Computed values

| crystal | space group | system | experimental value | theory | volume [Å³ per atom] |
|---|---|---|---|---|---|
| In2Al2P3Sb | Pmm2 | - | - | r2SCAN | 25.1 |
| In3Ga3As2Sb4 | Pmm2 | - | - | PBEsol | 29.4 |
| CaBa2Br6 | R-3m | - | - | r²SCAN+rVV10 | 37.9 |
| In3GaNSb3 | R3m | - | - | HSE06 | 28.3 |
| Gd2Si2O7 | C2/m | (100) plane strained biaxially by +1.5% | unstrained Gd2Si2O7 (P-1): volume = 12.29 Å³/atom (diffraction) | MACE-MPA-0 (machine-learned potential) | 14.0 |
| LiCdPTe4 | I-4 | - | - | BEEF-vdW | 35.3 |
| SnGe | P-6m2 | - | - | optPBE-vdW | 30.3 |
| NiSn | P63/mmc | uniaxially strained by +1.5% along [0001] | unstrained NiSn (P63/mmc): volume = 18.18 Å³/atom (diffraction) | r2SCAN | 17.1 |
| TiRuTe | F-43m | - | - | vdW-DF3-opt1 | 18.9 |
| ZnCd4SSe4 | Imm2 | - | - | Stillinger-Weber (force field) | 26.0 |
| Zn2Ga2Sn2BiSb5 | C2 | - | - | PET-OMat-S (machine-learned potential) | 32.5 |
| In2PAs | R-3m | - | - | r2SCAN | 27.4 |
| Pd2AuZn3 | P4/mmm | at 5 GPa | - | LAK | 15.0 |
| CsCl-type CoSi | Pm-3m | -0.5% uniaxial strain along [001] | - | HSE12s | 10.5 |
| BeCdO2 | Pmc21 | - | - | r2SCAN | 10.6 |
| ZnGePAs | R3m | 1 GPa | - | PET-OMat-S (machine-learned potential) | 21.8 |
| Zn2PAt | I-42d | - | - | PET-MAD-S 1.6+D3(BJ) (machine-learned potential) | 26.0 |
| Pb4GeSn3 | P2 | - | - | LDA | 35.2 |
| Mg3TiPd4 | P4/mmm | - | - | PBEsol | 15.6 |
| A15 V3Ge | - | - | volume = 13.65 Å³/atom (diffraction) | PBEsol | 13.0 |
| In2GaAlSb4 | P3m1 | - | - | PBEsol | 31.7 |
| Lu2Si2O7 | C2/m | 12 GPa | Lu2Si2O7 (C2/m) at ambient pressure: volume = 12.51 Å³/atom (293 K, diffraction) | r2SCAN | 11.7 |
| Na2MgCl4 | Cmmm | - | - | PBEsol | 24.1 |
| ScSb2Se2S2Br | C2/m | - | - | LDA | 23.3 |
| Mg2LaNbO6 | R3 | - | - | r²SCAN-L | 11.9 |
| Sr3Mg2Cu2As4 | P-3m1 | - | - | PET-OMat-S+D3(BJ) (machine-learned potential) | 22.8 |
| MgLa2ZrO6 | R3 | - | - | PBEsol | 13.1 |
| Cs2MgH4 | I4/mmm | - | Cs2MgH4 (Pnma): volume = 23.59 Å³/atom (diffraction) | r2SCAN | 19.5 |
| LaPdSiN | P4/nmm | - | - | PET-OMat-S (machine-learned potential) | 16.9 |
| sphalerite-type CdSe | - | uniaxially strained by +3% along [110] | unstrained CdSe (P63mc): volume = 28.05 Å³/atom (diffraction) | PBEsol | 28.3 |
| AgAlS2 | P-4m2 | 1 GPa | AgAlS2 (P3m1) at ambient pressure: volume = 18.14 Å³/atom (diffraction) | rev-vdW-DF2 | 21.0 |
| LaBrClI | Pm | - | - | PBEsol | 30.7 |